Calculated properties

Task: estimate the HSE06 result for a two-dimensional (2D) nanosheet of In2SbBr (on the lattice of In2SbCl).
Answer: valence band maximum below the vacuum level 4.9 eV

Q: What does PBEsol give for rock-salt zinc(II) oxide?
A: The Hill-averaged shear modulus G_H is 69.63 GPa, the Young's modulus E in the Hill approximation is 185.9 GPa, the Poisson's ratio (Voigt–Reuss–Hill average) is 0.335, the isotropic aggregate V_P is 6.366 km s⁻¹, the polycrystalline transverse sound velocity is 3.171 km s⁻¹ and the Θ_D (elastic) is 495.8 K.
In experiments on ZnO (P63mc), the shear modulus is 45.5 GPa (single crystal, 298 K), the longitudinal speed of sound is 6.33 km/s, the transverse speed of sound is 2.73 km/s (303 K) and the Debye temperature is 415 K. In experiments on ZnO (hexagonal, P63mc), the Young's modulus is 122 GPa (polycrystal, 293 K). In experiments on ZnO (wurtzite, P63mc), the Poisson's ratio is 0.353 (single crystal, 298 K, Hill average from single-crystal constants, ultrasonic pulse).

Q: What does PBE+U give for Ag3NiF6 (silver nickel fluoride) (Fm-3m)?
A: The magnetic moment per atom is 0.1 μB/atom.

Task: estimate the PBE+D3(BJ) result for zinc-blende InAs (F-43m).
Answer: average volume per atom 29 Å3/atom
In the lab, it shows a volume of 27.79 Å³/atom (diffraction).

Task: estimate the HSE06 result for LaLuAl2O6 (lanthanum lutetium aluminum oxide) (R32) (on the lattice of LaScAl2O6).
Answer: theoretical direct gap E_g,dir 6.655 eV

Q: What does PBE+D3 give for InGa5NAs5 (P3m1)?
A: The N(E) within ~0.4 eV of E_F is 0.083 states/eV per atom.

Q: What does PET-OMAD-S (machine-learned potential) give for Mg3Na2P2S (P4/mmm) (remark: without LO-TO splitting)?
A: The highest optical phonon frequency at Γ is 405 cm⁻¹.

Q: What does SevenNet-l3i5 (machine-learned potential) give for Na2LaYO4 (sodium lanthanum yttrium oxide) (C2/m) (-1% uniaxial strain along [100])?
A: The average volume per atom is 15 Å3/atom.